Simulation summary

Crystal  Space group  System  Functional  Computed Eg^dir [eV]  measured
ordered Cd0.8Hg0.2Se0.2Te0.8  Cm  -  HLE16  1.060  -
MoSSe  Pnnm  sheet, 1 layer  HSE06+D3  2.167  -
KLi2Sb (0 1 0) surface  Pmmn  14.0 Å film  GW (G₀W₀@r2SCAN)  2.317  -
Ca2LaSbO6  P21/c  -  HSE  5.839  -
MgBe2Te3  Cc  -  PBEsol+D3(BJ)  2.254  -
HgAsP  R3m  -  HSE  1.514  -
In2SSe2  C2/m  2D slab, 1 layer  DFT-LDA  1.492  -
InGa4AlSb6 (0 1 0) surface  Cm  13.1 Å film  HSE  1.620  -
BeZnS2 (0 1 0) surface  Cm  7.2 Å film  BEEF-vdW  3.397  -
BiSeI  Pnma  -  r2SCAN+D3(BJ)  1.889  BiSeI (Pnma): smallest direct gap = 1.39 eV (film, room-temperature photoluminescence peak)
TaSe2H  R3m  2D slab, 1 layer  HSE12s  3.312  -
Na2Li2PbSb2 (10-11) surface  R-3m  8.4 Å film  optB88-vdW  0.590  -
Ge5Si (0 0 1) surface  P21  11.8 Å film, hydrogen-capped  HSE12  1.830  -
Ga2GeSe  I-42d  -  OFR2  0.457  -
ordered Cd0.4Hg0.6S0.6Se0.4 (0 1 0) surface  Imm2  6.3 Å film  SOGGA  0.880  -
Ga2Al3As3Sb2  I-4m2  (100) surface, 4.2 Å film  HSE  1.813  -
Cd2ZnS2Te  Imm2  (010) surface, 8.4 Å film  HSE12+SOC  1.996  -
SrScCuSeTe2  Cmcm  -  optB86b-vdW  0.638  -
Al2GeTe  I-42d  -  MS-PBEl  1.329  -
CaO4Cl2  Ccce  -  HSE06+D3  4.695  -
InPbClI2  Cmcm  -  HSE  2.802  -
Ba2HfS2Se2  I4/mmm  -  HSE  1.444  -
LiCaBi (1 0 0) surface  Pnma  11.5 Å film  DFT-LDA  0.415  -
Bi3PS3 (0 1 0) surface  P21/m  4.1 Å film  GGA-PBEsol  1.042  -